First-principles data

When MgGeO3 (C2/c) at ambient pressure is measured, the volume is 10.88 Å³/atom (293 K, diffraction). With PET-MAD-S 1.6+D3(BJ) (machine-learned potential), we obtain for clinopyroxene MgGeO3 (C2/c) (at 1.5 GPa) a cell volume per atom of 11 A^3/atom. When AgBiSe2 (R-3m) is measured, the volume is 24.77 Å³/atom (diffraction). Calculations on beta-silver bismuth selenide with GGA-PBEsol yield a cell volume per atom of 24 A^3/atom. With MACE-MPA-0 (machine-learned potential), we obtain for Ga2AlInO6 (R3) a cell volume per atom of 10 A^3/atom. With PBE+U, we obtain for Cu₂ScAlO₄ (C2/m) a cell volume per atom of 12 A^3/atom. Calculations on RuNiSi₄ (P4/mmm) with GGA-PBEsol yield a cell volume per atom of 14 A^3/atom. Calculations on TiFeO₄ (C222) (ε_[110] = -0.75%, uniaxial) with PET-OMat-S (machine-learned potential) yield a cell volume per atom of 12 A^3/atom. Calculations on Pb₅C₃Ge₂ (P3m1) (under an applied pressure of 1.5 GPa) with GGA-PBEsol yield a cell volume per atom of 22 A^3/atom. In experiments on NaMgAs (P4/nmm), the volume is 23.26 Å³/atom (diffraction). Calculations on NaMgAs (P4/nmm) with PBE+D3(BJ) yield a cell volume per atom of 22 A^3/atom. With GGA-PBEsol, we obtain for Pb₄MnS₂Te₃ (C2/m) (under biaxial strain of +1% in the (001) plane) a cell volume per atom of 29 A^3/atom. With CHGNet 0.3.0+D3(BJ) (machine-learned potential), we obtain for MgZnCl4 (C2/m) a cell volume per atom of 22 A^3/atom. With GGA-PBE, we obtain for PbTi₂SnO₆ (P4/mmm) (under an applied pressure of 6 GPa) a cell volume per atom of 12 A^3/atom. Calculations on Y₃ScCu₄ (Im3̄m) (under biaxial strain of +0.5% in the (111) plane) with GGA-PBE yield a cell volume per atom of 20 A^3/atom. With PET-MAD-S 1.6 (machine-learned potential), we obtain for Au2PdIn (P4/mmm) (-3% biaxial strain in the (001) plane) a cell volume per atom of 17 A^3/atom. With GGA-PBEsol, we obtain for SrCaSn2O6 (Fm-3m) a cell volume per atom of 13 A^3/atom. Experimentally, In (I4/mmm) has a volume of 26.14 Å³/atom (diffraction). Calculations on indium (In) (I4₁/amd) with PET-OMat-S (machine-learned potential) yield a cell volume per atom of 29 A^3/atom. With PET-OMat-S (machine-learned potential), we obtain for In6AlSb7 (R3) (-2.4% biaxial strain in the (0001) plane) a cell volume per atom of 34 A^3/atom.